Calculated properties

Calculations on diamond cubic Si (space group Fd-3m) with rSCAN yield a calculated Eg^dir of 2.729 eV. Experimentally, Si (Fd-3m) has a smallest direct gap of 3.4 eV (diamond, approximate).

With revTPSS, we obtain for the (100) HfSiO4 surface (space group P-421m, no. 113) (4.5-Å-thick slab) (remark: doubtful: it includes the strain energy of another functional's geometry) a surface formation energy of 0.36 J/m^2.

Calculations on a two-dimensional crystal of alpha-SnSe (layer number N = 1) with HSE06@PBE yield a calculated bandgap energy of 1.35 eV. As measured, SnSe (alpha phase monolayer, staggered black-phosphorus type, Pnma) has a band gap of 2.12 eV (monolayer, film, 4.2 K, scanning tunneling spectroscopy).

With PBEsol, we obtain for InBN2 (space group P3m1, no. 156) a V/N of 10.4 Å³ per atom.

With PBEsol, we obtain for Ti substituting for Nb (site 1 of 2) in TaNbO5 (space group Pmm2) (1 in 4) (remark: doubtful: it includes the strain energy of another functional's geometry) an energy of substitution of 1.01 eV.

Calculations on a substitutional rubidium impurity at the cesium site (RbCs) in Cs2LiIrC6N6 (space group Fm-3m, no. 225) (1 out of 4) with HSE06@PBE yield a calculated largest eigenvalue gap in the neighborhood of the Fermi level of 6.437 eV and a calculated HOMO-LUMO gap of 6.437 eV.

Calculations on MgGeTe3 (space group Pm, no. 6) with PET-OMAD-S (machine-learned potential) yield an enthalpy of formation of -0.28 eV atom⁻¹.

With HSE06@PBE, we obtain for the (001) RbF surface (space group Fm-3m, no. 225) (13.7-Å-thick slab) an electron affinity (EA) of 0.62 eV.

Calculations on Bi2Sb4Se3Te6 (space group C2/m, no. 12) with PET-OMat-S+D3(BJ) (machine-learned potential) yield a K0 of 28 GPa.

With MACE-MPA-0 (machine-learned potential), we obtain for the (11-20) KCaCO3F surface (space group P-6m2, no. 187) (10.2-Å-thick slab) a surface formation energy of 0.44 J/m^2.

With r2SCAN+SOC, we obtain for a (001)-oriented slab of NiSi (thickness ≈ 8 Å, Ti substituted for the outermost Ni) a near-Fermi-level density of states (DOS, window half-width ≈ 0.2 eV) of 0.738 states/eV per atom.

With PBEsol, we obtain for the (10-10) Mg2CdZn3O6 surface (space group P31m, no. 157) (5.0-Å-thick slab) a mean nearest-neighbour distance of 1.920 Å, a film thickness measured between the outermost atomic centers of 3.655 Å and a shortest interatomic distance d_min of 1.861 Å.